Computed values

CdAlInGeSbAs3 in P1
functional: PET-OMat-S (machine-learned potential)
atomic volume: 27.9 A^3/atom

WReSSe3 in Pmn21
functional: LDA
atomic volume: 18.7 A^3/atom

Sc2YN3 in P-3m1
functional: r2SCAN+rVV10
remark: doubtful: it includes the strain energy of another functional's geometry
formation enthalpy: -2.18 eV/atom

In6P3AsSb2 in P3m1
functional: SG4
lowest optical phonon frequency at Γ (imaginary shown as negative): 19.42 cm⁻¹

fergusonite YTaO4 in C2/c
functional: evGW0@r2SCAN
theoretical smallest direct gap: 6.478 eV
lab value: band gap = 5.0 eV (transmittance)

L12 CrPd3 in Pm-3m, applied [110]–[001] shear of +2.25%
functional: LDA
remark: not the ground state
magnetic moment per atom: 0.61 Bohr magnetons per atom

CoPt2Ni in P2/m, (001)-plane biaxial strain: +2.4%, cell clamped out of plane
functional: SevenNet-l3i5 (machine-learned potential)
strain energy per atom: 24.73 meV per atom
average in-plane normal stress (+ tensile, − compressive): 11.31 GPa

MgBeSi2P4 in I-4
functional: vdW-DF3-opt1
formation enthalpy: -0.38 eV/atom

HgSc4As4Se in R3m, +1.5% uniaxial strain along [11-20]
functional: PBEsol
strain energy per atom: 0.324 meV per atom
applied uniaxial stress (σ > 0 for tension): 0.234 GPa

ScBi2SbS6 in P1, +2.4% uniaxial strain along [001], other dimensions held
functional: r²SCAN
strain energy per atom: 2.716 meV per atom
applied uniaxial stress (σ > 0 for tension): 1.310 GPa

Ge11C in P3m1
functional: HSEsol
atomic volume: 20.5 A^3/atom

CaHfN2 in R-3m
functional: r²SCAN
lattice parameter a: 3.274 Å
c lattice constant: 16.76 Å
ρ_calc: 7.894 g/cc
mean NN distance: 2.293 Å